At the HSE06+D3 level, C2F4 (space group P2_1/c, monoclinic) (at 4 GPa) (remark: doubtful: two programs disagree under rVV10) shows a unit-cell edge length b of 5.671 Å and a relative change in volume ΔV/V0 of -18.24 %.

According to rVV10, Ag3CuBr4Cl4 (space group C2/m, monoclinic) (remark: doubtful) has a unit-cell edge length b of 7.286 Å, an average bond length from Ag to its 4 closest atoms of 2.607 Å and an average bond length from Cu to its 4 closest atoms of 2.312 Å.

According to r2SCAN+rVV10, PdO2F2 (space group P-1) has a unit-cell edge length b of 5.380 Å, a c-axis lattice parameter of 5.634 Å, a crystal density of 4.785 g/cc and a ⟨dNN⟩ of 1.704 Å.

According to PBEsol, TlHPbF6 (space group P1) (remark: doubtful) has a unit-cell edge length b of 6.029 Å and a c-axis lattice parameter of 6.036 Å.

According to r2SCAN+D3(BJ), VNO2F6 (space group Cmmm, orthorhombic) (remark: doubtful) has a unit-cell edge length b of 6.788 Å, a shortest N nearest-neighbour distance of 1.114 Å and a d_max from N to its first coordination shell of 1.114 Å.

At the r2SCAN level, GeS2 (space group Fdd2, orthorhombic) shows a unit-cell edge length b of 22.70 Å, a crystal density of 2.706 g/cc and a ⟨dNN⟩ of 2.226 Å. Measurements on it find a = 11.66, b = 22.34, c = 6.86 Å (diffraction, on the paper's own axes) and a density of 3.01 g/cm³ (orthorhombic, 298 K).

According to r2SCAN, ZnHg2Se3 (space group Imm2, orthorhombic) (remark: doubtful: two programs disagree under PBEsol) has a unit-cell edge length b of 12.72 Å and a c-axis lattice parameter of 6.046 Å.

According to r2SCAN, FeZnP2O7 (space group P1, triclinic) (remark: doubtful: two programs disagree under PBEsol) has a unit-cell edge length b of 5.141 Å.

At the r2SCAN+D3(BJ) level, BSe (space group Fmm2, orthorhombic) (remark: doubtful) shows a unit-cell edge length b of 14.50 Å.

At the HSE06 level, Cu2PbSiSe2Te2 (space group C2, monoclinic) (remark: doubtful: two programs disagree under PBEsol) shows a unit-cell edge length b of 8.937 Å.

At the r2SCAN+rVV10 level, W2O2Cl5F (space group C2/m, monoclinic) (remark: doubtful: two programs disagree under rVV10) shows a unit-cell edge length b of 13.62 Å.

According to r2SCAN+D3(BJ), GaSCl (space group P2_1/m, monoclinic) has a unit-cell edge length b of 3.653 Å, a c-axis lattice parameter of 7.392 Å, a crystal density of 3.151 g/cc, a ⟨dNN⟩ of 2.185 Å and a lattice parameter β (conventional cell) of 91.05 deg.

At the r2SCAN+D3(BJ) level, Ga2Se2S (space group Cm, monoclinic) (-4.5% biaxial strain in the (100) plane) shows a unit-cell edge length b of 3.584 Å, a c-axis lattice parameter of 5.874 Å and a ⟨dNN⟩ of 2.335 Å.

According to r2SCAN, MoCuO4-III (space group P-1, triclinic) (-1.5% biaxial strain in the (010) plane) (remark: not the ground state) has a unit-cell edge length b of 4.921 Å, a c-axis lattice parameter of 5.787 Å, a crystal density of 5.658 g/cc, a ⟨dNN⟩ of 1.827 Å, a shortest Mo nearest-neighbour distance of 1.754 Å and a d_max from Mo to its first coordination shell of 2.321 Å. In experiments on MoCuO4 (P-1), a = 4.737, b = 4.872, c = 5.864 Å (crystal structure determination, on the paper's own axes).

At the r2SCAN level, AuPO4 (space group C2/c, monoclinic) (remark: doubtful: two programs disagree under PBEsol) shows a unit-cell edge length b of 5.745 Å.

According to PBEsol, RbSnAlF6 (space group P1) has a unit-cell edge length b of 5.490 Å, a c-axis lattice parameter of 5.546 Å, a crystal density of 3.996 g/cc and a ⟨dNN⟩ of 1.971 Å.

At the r2SCAN level, LiBaN (space group Pnma) (remark: doubtful: two programs disagree under PBEsol) shows a unit-cell edge length b of 3.797 Å, a c-axis lattice parameter of 5.778 Å and a mean distance between the barium site and the 4 closest atoms of 2.785 Å.

According to r2SCAN+D3(BJ), SO2Cl2 (space group Fdd2) (remark: doubtful) has a unit-cell edge length b of 14.74 Å and a c-axis lattice parameter of 5.698 Å.

At the rVV10 level, Cu2SiO3 (space group Cmc2_1, orthorhombic) shows a unit-cell edge length b of 6.400 Å, a c-axis lattice parameter of 5.320 Å, a crystal density of 4.230 g/cc, a ⟨dNN⟩ of 1.726 Å, a shortest Cu nearest-neighbour distance of 1.895 Å and a d_max from Cu to its first coordination shell of 1.897 Å.

At the PBEsol level, ordered Sc0.5Al0.5N (space group Pmc2_1, orthorhombic) (+0.75% uniaxial strain along [010]) (remark: doubtful) shows a unit-cell edge length b of 6.147 Å and an average lateral strain of -0.513 %.

According to r2SCAN, CdN6 (space group C2, monoclinic) (at 5 GPa) (remark: doubtful: two programs disagree under PBEsol) has a unit-cell edge length b of 5.016 Å, a shortest Cd nearest-neighbour distance of 2.189 Å, a d_max from Cd to its first coordination shell of 2.466 Å and a relative change in volume ΔV/V0 of -17.48 %.

At the r2SCAN+D3(BJ) level, TeICl (space group P1) (remark: doubtful) shows a unit-cell edge length b of 6.700 Å.

According to r2SCAN, KCsH2S2 (space group Pm, monoclinic) (+2% biaxial strain in the (100) plane) has a unit-cell edge length b of 5.448 Å, a c-axis lattice parameter of 7.148 Å, a crystal density of 2.338 g/cc, a ⟨dNN⟩ of 1.923 Å, a shortest S nearest-neighbour distance of 1.345 Å and a d_max from S to its first coordination shell of 1.346 Å.

At the PBEsol level, SnO2 (space group P2_1, monoclinic) (remark: doubtful) shows a unit-cell edge length b of 9.634 Å.

According to r2SCAN+D3(BJ), C6N4 (space group P2_1/c, monoclinic) (remark: doubtful) has a unit-cell edge length b of 6.023 Å. Measurements on it find b = 6.21 Å (295 K, X-ray diffraction, on the paper's own axes).

According to r2SCAN, TeO2 (space group Fdd2, orthorhombic) has a unit-cell edge length b of 10.39 Å, a c-axis lattice parameter of 4.496 Å, a crystal density of 5.532 g/cc, a ⟨dNN⟩ of 1.885 Å, a shortest Te nearest-neighbour distance of 1.885 Å and a d_max from Te to its first coordination shell of 2.129 Å. Experimentally, TeO2 (phase not stated) has a density of 5.89 g/cm³ (given as specific gravity).

According to HSE06+D3, SbF3 (space group Ama2) (at 2 GPa) has a unit-cell edge length b of 7.188 Å, a c-axis lattice parameter of 4.773 Å, a crystal density of 4.910 g/cc, a ⟨dNN⟩ of 1.982 Å, a shortest F nearest-neighbour distance of 1.980 Å and a d_max from F to its first coordination shell of 1.990 Å. When SbF3 (Ama2) is measured, a = 7.26, b = 7.46, c = 4.95 Å (diffraction, on the paper's own axes). When SbF3 (orthorhombic, Ama2) at ambient pressure is measured, the density is 4.379 g/cm³ (294 K).